First-principles data

rhombohedral K4CdP2 (potassium cadmium phosphide) (R-3m) / r²SCAN / a-axis length 5.683 angstrom / c-axis lattice parameter 27.09 angstrom / crystal density 2.174 g/cc / average distance from each atom to its closest neighbor 2.914 angstrom / mean P NN distance 2.395 angstrom; vs experimental value: a = 5.681 Å (single crystal, single-crystal X-ray diffraction)
orthorhombic ordered TiSi0.5Ge0.5 (Pmmm), Al_Ge defect, at a (100) biaxial strain of -1.2% (ordered structure's axes), site fraction 1/8 / PBE / a-axis length 3.722 angstrom / lattice constant b 3.745 angstrom / c-axis lattice parameter 4.393 angstrom / average distance from the dopant site to its 12 nearest neighbors 2.766 angstrom / relative variation of the volume per atom 0.357 %
PbSnTe2 (R-3m), Sb substituting for Pb, 25% Sb / PBE / a-axis length 4.567 angstrom / c-axis lattice parameter 22.41 angstrom / average distance from the dopant site to its 6 nearest neighbors 3.202 angstrom / relative variation of the volume per atom -1.300 %
monoclinic Ta3VO10 (tantalum vanadium oxide) (Pm), N_O defect (site 6 of 10), 10% N doping / r²SCAN (remark: doubtful) / a-axis length 3.936 angstrom / relative variation of the volume per atom 1.367 %
monoclinic intermetallic Cu5Al (C2/m) / PBE / a-axis length 13.15 angstrom / lattice constant b 2.702 angstrom / c-axis lattice parameter 4.377 angstrom / crystal density 7.668 g/cc / average distance from each atom to its closest neighbor 2.563 angstrom / β (conventional cell) 106.3 °
trigonal Ga3Al3As5Sb (P3m1), Se_As defect (site 3 of 5), site fraction 1/15 / PBE / a-axis length 4.121 angstrom / c-axis lattice parameter 20.31 angstrom / average distance from the dopant site to its 4 nearest neighbors 2.613 angstrom / relative variation of the volume per atom 0.660 %
Ga4Te2SeS (P3m1) / PBE+D3(BJ) / a-axis length 3.904 angstrom / c-axis lattice parameter 16.11 angstrom
InGaP2 (Pm) / PBEsol / a-axis length 6.928 angstrom / lattice constant b 3.998 angstrom / c-axis lattice parameter 9.821 angstrom